* Ga3HfZn3 in R-3m, using the VZn3Ga3 cell parameters: HSE06 computed bandgap energy 0.00 eV
* fluorite-type strontium bromide: rVV10 computed bandgap energy 3.75 eV
* CoN in F-43m, at 6 GPa: MN12-L computed bandgap energy 0.00 eV
* In5N2P2Sb in Cm: HISS computed bandgap energy 0.00 eV
* SnGeTe2 in Cm: TPSSh computed bandgap energy 0.57 eV
* AlBN2 in P3m1, at 4 GPa: PBEsol0 computed bandgap energy 6.19 eV
* KBiSe2 in R3m, at 6 GPa: LDA computed bandgap energy 1.05 eV [measured: KBiSe2 (R-3m): optical gap = 1.09 eV (at room temperature, by diffuse reflectance, on a powder)]
* La2MgO6V in R-3: M06-SX computed bandgap energy 3.49 eV
* orthorhombic cadmium orthostannate: HSE06 computed bandgap energy 2.09 eV
* CdLiRbS2 in I-4m2: optB88-vdW computed bandgap energy 1.96 eV
* NaNbO3 in P4mm: HSE06 computed bandgap energy 3.14 eV [measured: NaNbO3 (Pbcm): band gap = 3.48 eV]
* ordered TiSi0.75Ge0.25 in C2/m: PBEsol+DMFT computed bandgap energy 0.00 eV
* As2La6SbTe3 in C2/m: SCAN computed bandgap energy 0.00 eV
* NaPS2 in Cc: HSE06 computed bandgap energy 2.54 eV
* MoTa7 in P4/mmm: PBEsol+DMFT computed bandgap energy 0.00 eV
* potassium diiodoaurate in C2/m: PBEsol computed bandgap energy 3.05 eV